Simulation summary

* B2 PdMn (Pm-3m, no. 221), +1% biaxial strain in the (110) plane: r2SCAN (remark: not the ground state) minimum optical phonon frequency ω_min at the Γ point (imaginary modes negative) 191.3 cm-1
* trigonal ordered Mg₀.₅Hg₀.₅Se₀.₂₅Te₀.₇₅ (P3m1, no. 156): HSE06 cell volume per atom 33 A^3/atom
* 1T-titanium(IV) selenide, +3.6% uniaxial strain along [11-20], other dimensions held: LDA near-Fermi-level density of states (DOS, window half-width ≈ 0.2 eV) 0.336 states/eV per atom, mean magnitude of the group velocity on the Fermi surface 3.965 10⁵ m/s, energy difference ΔE with respect to the unstrained lattice 8.295 meV per atom, uniaxial normal stress (compression negative) 4.234 GPa
* monoclinic ordered CuAl₀.₅Ga₀.₅I₄ (C2, no. 5): r2SCAN cell volume per atom 38 A^3/atom
* tetragonal CHN (I4mm, no. 107), at 6 GPa: LDA (remark: without LO-TO splitting) highest optical phonon frequency at Γ 2795 cm-1
* A15 Nb3Ga (Pm-3n): HISS cell volume per atom 17 A^3/atom; vs measured: volume 17.21 Å³/atom (diffraction)
* tetragonal Cd₂MgBeTe₄ (P-42m, no. 111): HSE06 calculated smallest direct gap 2.337 eV
* monoclinic Sb₂SO₆ (C2/c, no. 15): AM05 (remark: doubtful: it includes the strain energy of another functional's geometry) formation enthalpy -1.3 eV per atom